Simulation summary

crystal	symmetry	system	theory	atomic volume [Å^3/atom]	measured
InGa2AsSb2	I-4m2, no. 119	-	PET-MAD-S 1.6 (machine-learned potential)	29	-
GeS2	Pa-3, no. 205	-	PBE+D3(BJ)	18	GeS2 (I-42d): volume 22.88 Å³/atom (diffraction)
wurtzite BeO	P63mc, no. 186	(0001) biaxial strain, ε = +2.4%	Tersoff (force field)	8	unstrained BeO (P63mc): volume 6.90 Å³/atom (diffraction)
Pb4Sn3Se7	R-3m, no. 166	-	MACE-MPA-0 (machine-learned potential)	29	-